DFT (PBEsol) run on MgPbSe₂(112̄0) slab (No. 166), 8.1 Å thick film finished: calculated energy band gap = 1.58 eV
DFT (PBE) run on Al3P2As (P3m1), (11-20) surface, 5.9 Å film finished: mean distance to the closest neighbouring atom = 2.376 angstrom, distance between the top and bottom atomic planes of the slab = 4.551 angstrom, minimum atomic pair distance r_min = 2.336 angstrom
DFT (PBE) run on AlNi₂As(100) slab (No. 31), 3.5 Å thick film finished: mean distance to the closest neighbouring atom = 2.296 angstrom, distance between the top and bottom atomic planes of the slab = 2.242 angstrom, minimum atomic pair distance r_min = 2.269 angstrom
DFT (PBEsol) run on RePb₂NaO₆ (No. 225) finished: ρ = 8.926 g/cm³, mean distance to the closest neighbouring atom = 2.110 angstrom, unit cell dimension a = 8.120 angstrom, Pb–neighbour distance averaged over the 12 closest atoms = 2.875 angstrom
r2SCAN+rVV10 run on BN (No. 187), neutral missing boron atom (v_B) (site 1 of 2), 36 atoms/cell finished: calculated largest energy gap near the Fermi level = 2.458 eV, calculated gap between the highest occupied and lowest unoccupied levels = 0.000 eV [experiment: undoped BN (P-6m2): optical gap 6.04 eV (deep-UV cryogenic micro-photoluminescence of the exciton)]
PBEsol+D3(BJ)-ATM+SOC run on WNbO₄, film with its surfaces parallel to the (100) planes, t_film ≈ 10 Å, surface ∥ parent {110}_tet, S replacing the outermost O finished: workfunction = 4.84 eV
DFT (PBEsol) run on Ni₂Pd₃PtSi₃ (No. 38) finished: electronic DOS in a window of about ±0.2 eV centered on the Fermi energy = 0.217 states/eV per atom, Hill-averaged shear modulus GH = 68.57 GPa, Hill Young's modulus EH = 185.6 GPa
DFT (PBE) run on Bi₃SbSe₃Te₃ (No. 8) (remark: doubtful: the gap is so narrow that the bands may be crossed or inverted) finished: calculated Eg (direct) = 0.139 eV
hybrid DFT (HSE06) run on InCuSe₂(100) slab (No. 31), 4.1 Å thick film finished: electron affinity (EA) = 4.24 eV [experiment: InCuSe2 (chalcopyrite, I-42d): electron affinity 4.26 eV]
DFT (PBEsol) run on half-Heusler CoTiSb, tin on the antimony site (Sn_Sb), 1-in-8 replacement (remark: doubtful: the moment doesn't fit the electron count, so bands are partly filled on this k-mesh) finished: total spin magnetic moment of the cell = 0.630 μB, highest spin magnetic moment among all atomic sites = 0.088 μB
DFT (PBE) run on SnGe₃Si₂N₈ (No. 6), neutral tin-on-silicon antisite defect (Sn_Si) (site 2 of 2), 28-atom supercell, referenced to the pure elements finished: formation energy E_f = 4.22 eV
DFT (PBEsol) run on Ni₂PtSi₃ (No. 115) finished: mean atomic volume = 13.5 A^3/atom